Within r2SCANh, ordered In₀.₂₅Ga₀.₇₅P₀.₅Sb₀.₅ (P-4m2, #115) ((001)-plane biaxial strain: -1%) is found to have a calculated E_gap of 0.85 eV.
Within PBEsol, half-Heusler PdScSb (F-43m, #216) is found to have a calculated E_gap of 0.29 eV. As measured, it has a band gap of 0.23 eV.
TaAgCl₆ (R-3, #148) (at p = 1 GPa) was studied in PBEsol+SOC, where its calculated E_gap equals 1.89 eV.
Within HSE06, ZnMg₂N₂ (I4/mmm, #139) (at p = 4 GPa) is found to have a calculated E_gap of 1.22 eV.
TiW₅N₆ (P3m1, #156) was studied in PBEsol+DMFT, where its calculated E_gap equals 0.00 eV.
AlCoIrZr (F-43m, #216) ((001)-plane biaxial strain: +2.4%) was studied in WC, where its calculated E_gap equals 0.00 eV.
Within PBEsol, Pd₂PtZr (Cmcm, #63) is found to have a calculated E_gap of 0.00 eV.
SrZrAg2Zn2 (P-3m1) was studied in GAM, where its calculated E_gap equals 0.00 eV.
Al₃As₂Sb (P3m1, #156) was studied in B3LYP, where its calculated E_gap equals 1.67 eV.
Te₄Sb₃AsI₄ (Cm, #8) was studied in HSE06+D3(BJ), where its calculated E_gap equals 1.23 eV.
AuLaNaP (F-43m, #216) was studied in HSE06, where its calculated E_gap equals 0.62 eV.
Within SCAN0, BaNaSb (F-43m, #216) is found to have a calculated E_gap of 2.63 eV.
Within HSE06, ordered ScP₀.₂₅As₀.₇₅ (Cmmm, #65) is found to have a calculated E_gap of 0.00 eV.
Within PBEsol+SOC, GaNi₈ (I4/mmm, #139) is found to have a calculated E_gap of 0.00 eV.
Within HSE12s, Au₂PtHf (P4/mmm, #123) is found to have a calculated E_gap of 0.00 eV.
Within WC, InRhIrZr (I-4m2, #119) is found to have a calculated E_gap of 0.00 eV.
Within MS-PBEl, PtRhHf (Imm2, #44) (at the lattice parameters of TaRhPt) is found to have a calculated E_gap of 0.00 eV.
Within DD-RSH-CAM, SiGeN₂O (P2₁, #4) is found to have a calculated E_gap of 7.04 eV.
Au₉Pt₂Li (P-3m1, #164) was studied in LDA, where its calculated E_gap equals 0.00 eV.
B19 TiAu (Pmma) (+1% biaxial strain in the (001) plane) was studied in PBEsol, where its calculated E_gap equals 0.00 eV.
Within HSE06, AuLaAs (P6₃/mmc, #194) is found to have a calculated E_gap of 0.00 eV.
TaRbSe₂ (P-6m2, #187) was studied in SCAN+rVV10, where its calculated E_gap equals 0.73 eV.
Within HSE06, Hf2CuNi3Al2 (P-4m2) is found to have a calculated E_gap of 0.00 eV.
Within HISS, Au₂AgRbSe₂ (C2/m, #12) is found to have a calculated E_gap of 2.28 eV.